Computed values

## rock-salt baria [Fm-3m]
vdW-DF3-opt2 results
remark: without LO-TO splitting
highest Γ-point phonon frequency: 103 cm-1
observed: highest zone-centre phonon = 146 cm⁻¹ (infrared TO mode)

## orthorhombic YFeO3 [Pnma]
revPBE+D3 results
remark: without LO-TO splitting
highest Γ-point phonon frequency: 563 cm-1

## cobaltosic oxide [Fd-3m]
r2SCAN+U, harmonic results
remark: without LO-TO splitting
highest Γ-point phonon frequency: 711 cm-1
observed: highest zone-centre phonon = 694 cm⁻¹ (spinel, powder, Raman spectroscopy)

## rutile magnesium difluoride [P42/mnm]
MS2 results
remark: without LO-TO splitting
highest Γ-point phonon frequency: 516 cm-1
observed: highest zone-centre phonon = 515 cm⁻¹ (polarized Raman scattering at room temperature)

## rock-salt lead monoselenide [Fm-3m]
HSEsol results
remark: without LO-TO splitting
highest Γ-point phonon frequency: 42 cm-1
observed: zone-centre TO phonon = 5.5 meV (rock-salt)

## Al2Mg3Si3O12 [Ia-3d]
BLYP results
remark: without LO-TO splitting
highest Γ-point phonon frequency: 1007 cm-1

## rock-salt europium sulphide
vdW-DF3-opt2 results
remark: without LO-TO splitting
highest Γ-point phonon frequency: 216 cm-1
observed: zone-centre TO phonon = 186.5 cm⁻¹ (cubic, 2 K, IR measurement)

## magnetite (triiron tetraoxide)
optB88-vdW results
remark: without LO-TO splitting
highest Γ-point phonon frequency: 611 cm-1
observed: highest zone-centre phonon = 668 cm⁻¹ (cubic inverse spinel, single crystal, Raman spectroscopy)

## tetragonal sodium tetrathiophosphate [P-421c]
OFR2 results
remark: without LO-TO splitting
highest Γ-point phonon frequency: 545 cm-1
observed: highest zone-centre phonon = 570 cm⁻¹ (powder, 100 K, Raman)

## hexagonal magnesium diboride
rVV10 results
remark: without LO-TO splitting
highest Γ-point phonon frequency: 684 cm-1

## perovskite potassium trifluorocuprate(II) [I4/mcm]
revPBE results
remark: without LO-TO splitting
highest Γ-point phonon frequency: 464 cm-1

## copper cobalt tin sulphide [I-42m]
optB88-vdW results
remark: without LO-TO splitting
highest Γ-point phonon frequency: 316 cm-1

## B1 ytterbium(II) telluride
r2SCAN results
remark: without LO-TO splitting
highest Γ-point phonon frequency: 116 cm-1
observed: zone-centre TO phonon = 98 cm⁻¹ (IR)

## wolframite-type zinc tungsten oxide
SCAN results
remark: without LO-TO splitting
highest Γ-point phonon frequency: 911 cm-1
observed: highest zone-centre phonon = 906.9 cm⁻¹ (wolframite, highest Raman-active mode (Ag); infrared modes not listed, Raman spectroscopy)

## zinc-blende mercury(II) selenide [F-43m]
HSEsol results
remark: without LO-TO splitting
highest Γ-point phonon frequency: 128 cm-1
observed: highest zone-centre phonon = 133 cm⁻¹ (90 K, Raman scattering)

## orthorhombic cesium sulphate
BLYP results
remark: without LO-TO splitting
highest Γ-point phonon frequency: 1051 cm-1

## Mo2Bi2O9 [P21/c]
PBE results
remark: without LO-TO splitting
highest Γ-point phonon frequency: 898 cm-1

## rock-salt potassium bromide [Fm-3m]
PBE+D3 results
remark: without LO-TO splitting
highest Γ-point phonon frequency: 117 cm-1
observed: KBr (Fm-3m): highest zone-centre phonon = 115 cm⁻¹ (film, far-infrared transmission)

## ZnTe [F-43m]
MS2 results
remark: without LO-TO splitting
highest Γ-point phonon frequency: 177 cm-1
observed: highest zone-centre phonon = 177 cm⁻¹ (zinc blende, single crystal, 300 K, off-resonance Raman)

## cubic columbium carbide
r2SCAN+D3 results
remark: without LO-TO splitting
highest Γ-point phonon frequency: 522 cm-1
observed: zone-centre TO phonon = 17 THz (zone-centre optical mode, TO and LO not distinguished)

## corundum-type Ta2Mg4O9 [P-3c1]
PBE0 results
remark: without LO-TO splitting
highest Γ-point phonon frequency: 830 cm-1
observed: highest zone-centre phonon = 823 cm⁻¹ (powder, 84 K, Raman scattering)

## spinel zinc gallium oxide
HSE06+D3 results
remark: without LO-TO splitting
highest Γ-point phonon frequency: 735 cm-1
observed: highest zone-centre phonon = 706 cm⁻¹ (powder, Raman)

## portlandite calcium dihydroxide
LDA results
remark: without LO-TO splitting
highest Γ-point phonon frequency: 3626 cm-1
observed: highest zone-centre phonon = 3645 cm⁻¹ (brucite type, powder, infrared spectroscopy)

## cubic boron monoarsenide
HSEsol results
remark: without LO-TO splitting
highest Γ-point phonon frequency: 726 cm-1
observed: highest zone-centre phonon = 698 cm⁻¹ (zinc blende, single crystal, 294 K, Raman spectroscopy)